double perovskite Ba2NiMoO6 (Fm-3m), at 4 GPa
functional: DFT-HSE06
net magnetization: 0.20 μB/atom

Ge2Sb2S5, isolated sheet
functional: TPSS
ionization potential: 5.58 eV

VW2NbS8 (P3m1), (0001) in-plane biaxial strain of +2.25%
functional: vdW-DF2
remark: doubtful: the average over energy may be far from the value at the Fermi level itself, and can even change the other way
density of states within about 0.4 eV of the Fermi energy: 0.306 states/eV per atom
spin polarization near EF: -14.45 %

SrMg (Pm-3m), at 4 GPa
functional: r²SCAN+D4
density of states within about 0.2 eV of the Fermi energy: 0.771 states/eV per atom
⟨vF⟩: 5.156 10⁵ m/s

Si2GeSn (P-4m2), (110) in-plane biaxial strain of -0.5%
functional: GFN1-xTB (tight binding)
average volume per atom: 24.8 Å³ per atom

ScBN2 (P3m1)
functional: DFT-PBE
remark: doubtful
effective mass of electrons: 0.94 m₀

gallium(II) sulfide, isolated sheet
functional: PBEsol+D3
conduction band minimum below the vacuum level: 3.83 eV

In2Ga4P3As3 (P3m1)
functional: PET-OMat-S (machine-learned potential)
second-order elastic constant C44: 29.05 GPa
Poisson's ratio νH in the Hill approximation: 0.262
empirically predicted hardness HV: 5.114 GPa
longitudinal wave velocity of the polycrystalline aggregate: 4.714 km s⁻¹
polycrystalline transverse sound velocity: 2.676 km s⁻¹
Debye temperature from elastic constants: 306.3 K

monoclinic hafnium oxide
functional: GW (G0W0 from PBEsol)
calculated energy band gap: 5.77 eV
experiment: band gap = 5.7 eV (monoclinic)

bismuth-IV, (001) in-plane biaxial strain of -1%
functional: DFT-PBE
average volume per atom: 32.2 Å³ per atom
experiment: unstrained Bi (R-3m): volume = 35.07 Å³/atom (78 K, diffraction)

FePt6Si (P4/mmm)
functional: DFT-PBE
density of states within about 0.4 eV of the Fermi energy: 0.726 states/eV per atom
largest on-site spin moment: 3.353 μ_B

GaAlN2 (P3m1)
functional: DFT-PBEsol
Voigt–Reuss–Hill shear modulus: 113.3 GPa
Young's modulus (Voigt–Reuss–Hill average): 285.0 GPa
second-order elastic constant C11: 363.0 GPa
second-order elastic constant C12: 132.4 GPa
second-order elastic constant C13: 98.46 GPa